DFT results

Within r2SCAN+rVV10, the (11-20) surface of CoPt2Ni2Si4 (P3m1) (7.8 Å film) is found to have a surface formation energy of 1.9 J/m^2.

The (110) facet of tetragonal YMnAu4 (P4/mmm) (5.0 Å slab) was studied in DFT (r2SCAN), where its electron work function equals 3.9 eV.

Within DFT (PBEsol), the (010) facet of orthorhombic Ag5Cu4 (Fmmm) (6.1 Å slab) (remark: doubtful) is found to have a N(E) within ~0.2 eV of EF of 0.380 states/eV per atom.

Within LAK, the (100) surface of Ca2MoO5 (C2) (4.3 Å film) is found to have an electron affinity of 2.3 eV.

Within hybrid DFT (HSE06), a neutral Ir self-interstitial in tetragonal SrIr2Si2 (I4/mmm) (supercell size: 25 atoms) is found to have a N(E) within ~0.4 eV of EF of 0.188 states/eV per atom.

The (11-20) facet of rhombohedral Y4CuZn2Ga (R-3m) (9.9 Å slab) was studied in hybrid DFT (HSE06), where its N(E) within ~0.2 eV of EF equals 0.798 states/eV per atom.

F-site Br in tetragonal KFeFCl2 (P4/mmm) (1 out of 6) was studied in r2SCAN+rVV10, where its energy of substitution equals 3.1 eV.

Within hybrid DFT (HSE06), the (010) facet of orthorhombic lanthanum niobate (LaNbO4) (Cmc21) (14.6 Å slab) is found to have a mean distance to the closest neighbouring atom of 2.001 Å, a geometric slab thickness excluding atomic radii of 12.87 Å and a min. internuclear distance of 1.831 Å.

Within DFT (r2SCAN), the (11-20) facet of hexagonal Nb4InB2P (P-6m2) (4.9 Å slab) is found to have a surface formation energy of 2.7 J/m^2.

Within DFT-LDA, the (010) facet of monoclinic La2AgSi (P21/m) (8.8 Å slab) is found to have an electron work function of 3.1 eV.

Within r2SCAN+rVV10, Cu substituting for Al (site 2 of 2) in Al4Zr2C5 (C2/m) (1 in 12) is found to have an energy of substitution of 3.1 eV.

Within MACE-MPA-0 (machine-learned potential), the (010) facet of orthorhombic Au4InSn2 (Pbam) (5.2 Å slab) is found to have a surface formation energy of 0.5 J/m^2.

Within HISS, CsRbZn2P2 (P-3m1) is found to have an electron band mass of 0.39 m_e.

Within DFT (PBEsol), the (10-10) facet of trigonal Ta2Mo (P-3m1) (11.9 Å slab) is found to have a N(E) within ~0.2 eV of EF of 0.922 states/eV per atom.

A neutral Al-on-Sc antisite defect in tetragonal ScPt6Al (P4/mmm) (vs. pure elements, 32 atoms/cell) was studied in MACE-MPA-0 (machine-learned potential), where its E_form equals 1.5 eV.

A neutral Cu-on-Ge antisite defect in tetragonal YCu6Ge2 (P4/mmm) (vs. pure elements, 36 atoms/cell) was studied in DFT (r2SCAN) (remark: doubtful), where its E_form equals 0.6 eV.

Within MACE-MPA-0 (machine-learned potential), monoclinic SrCu3Ge2 (C2/m) is found to have a mean atomic volume of 18 Å³/atom.

In-site Pb in a sheet of InSbSe3 (14.3% Pb-doped) was studied in DFT (r2SCAN) (remark: doubtful), where its valence band maximum below the vacuum level equals 5.5 eV.

A neutral vacancy on the O sublattice (next to 1 H) in triclinic H2CuFe2As2O10 (P-1) (supercell size: 34 atoms) was studied in DFT (r2SCAN) (remark: not the ground state), where its maximum site-projected spin moment equals 4.045 μ_B.

hexagonal HfMn2 (P63/mmc) was studied in DFT (PBEsol), where its mean atomic volume equals 14 Å³/atom. Measurements on it find a volume of 14.79 Å³/atom (diffraction).

Within DFT (PBEsol), Ti-site Ta in tetragonal TiNi2ZnAl4 (I4/mmm) (1 out of 4) (remark: doubtful: it relaxed to a cell whose proportions differ from the given one's by over 8%) is found to have a N(E) within ~0.4 eV of EF of 0.387 states/eV per atom.

Within rVV10, trigonal ZrMoS2Te2 (P3m1) is found to have a N(E) within ~0.4 eV of EF of 0.475 states/eV per atom.

orthorhombic LiFe2P2 (Fmmm) was studied in DFT (r2SCAN), where its N(E) within ~0.4 eV of EF equals 0.597 states/eV per atom.

Within hybrid DFT (HSE06), the (010) facet of orthorhombic titanium orthosilicate (TiSiO4) (Cmmm) (12.6 Å slab) is found to have a calculated minimum direct band gap of 2.625 eV.

Within hybrid DFT (HSE06), the (10-10) facet of hexagonal thallium bromide (TlBr) (P63/mmc) (11.6 Å slab) is found to have a calculated energy band gap of 3.3 eV. Experimentally, bulk TlBr (Pm-3m) has a band gap of 2.7 eV.

Within PET-OMAD-S (machine-learned potential), hexagonal Pd3C (P6322) is found to have a heat of formation of 0.1 eV/atom.

Cd2ZnTe3 (C2) was studied in PET-MAD-S 1.6 (machine-learned potential), where its frequency of the lowest Γ-point optical mode (negative values denote imaginary frequencies) equals 39.37 cm-1.

Within DFT (r2SCAN), the (100) facet of orthorhombic potassium cuprate(III) (KCuO2) (Cmcm) (6.7 Å slab) is found to have a valence band maximum below the vacuum level of 4.0 eV.

Within DFT (PBEsol), a neutral Ag vacancy (14-fold site) in BaAg6P2 (P4/mmm) (36-atom cell, from the pure elements) is found to have an E_form of 1.1 eV.

A neutral Au-on-Al antisite defect in tetragonal Au2Al (I41/amd) (supercell size: 30 atoms) was studied in DFT (r2SCAN), where its N(E) within ~0.4 eV of EF equals 0.307 states/eV per atom.

Within DFT (PBEsol), the (001) facet of orthorhombic Ta5WMo6 (Immm) (20.3 Å slab) is found to have a N(E) within ~0.2 eV of EF of 0.668 states/eV per atom.

monoclinic Mn5Fe7Co2Ge2 (Pm) was studied in MACE-MPA-0 (machine-learned potential), where its mean atomic volume equals 12 Å³/atom.